{"formula": "cubic Ga1 Te8 W4", "sg": "F4̄3m", "xc": "LDA", "remark": "doubtful: the average over energy may be far from the value at the Fermi level itself, and can even change the other way", "density of states within about 0.4 eV of the Fermi level [states/eV per atom]": 0.404}
{"formula": "tetragonal ordered InAs₀.₆Sb₀.₄", "sg": "I4̄m2", "xc": "MACE-MPA-0 (machine-learned potential)", "energy of formation [eV per atom]": -0.2}
{"formula": "MnHfO3", "sg": "R3c", "xc": "r²SCAN", "remark": "not the ground state", "calculated band gap [eV]": 2.7}
{"formula": "tetragonal Ag1 In1 Mo2 O8", "sg": "I4̄", "xc": "r²SCAN", "remark": "doubtful: it includes the strain energy of another functional's geometry", "energy of formation [eV per atom]": -1.8}
{"formula": "orthorhombic Co1 Fe1", "sg": "Imma", "case": "input structure in space group C2/m", "xc": "PET-OMat-S (machine-learned potential)", "energy of formation [eV per atom]": 0.0}
{"formula": "hexagonal Mo1 S8 Ta1 W2", "sg": "P6̄m2", "xc": "PBE+D3(BJ)", "volume [Å³ per atom]": 18}
{"formula": "cubic Gd1 La1 Pt4", "sg": "F4̄3m", "xc": "PBEsol", "lattice constant a [Å]": 7.682, "density [g/cm³]": 15.77, "mean distance to the nearest neighbour [Å]": 2.867}
{"formula": "rhombohedral Hg7 S4 Se3", "sg": "R3m", "xc": "LAK", "remark": "doubtful: it includes the strain energy of another functional's geometry", "energy of formation [eV per atom]": 0.0}
{"formula": "orthorhombic Mg1 N2 Zr1", "sg": "Ima2", "xc": "PET-MAD-S 1.6 (machine-learned potential)", "remark": "without LO-TO splitting", "top optical phonon [cm⁻¹]": 793}
{"formula": "MoSeTe", "case": "sheet, -1.5% uniaxial strain along a shortest lattice vector", "xc": "PET-OMAD-S (machine-learned potential)", "energy relative to the unstrained cell [meV/atom]": 2.281, "uniaxial stress, positive in tension [N/m]": -1.483}
{"formula": "orthorhombic BaTiO₃", "xc": "PW91", "calculated band gap [eV]": 2.4, "observed": "BaTiO3 (P4mm): band gap = 3.2 eV"}
{"formula": "Pt3 S5 Se1", "case": "isolated sheet, ε_biax = +1.5% in plane", "xc": "GFN1-xTB (tight binding)", "calculated smallest direct gap [eV]": 1.412}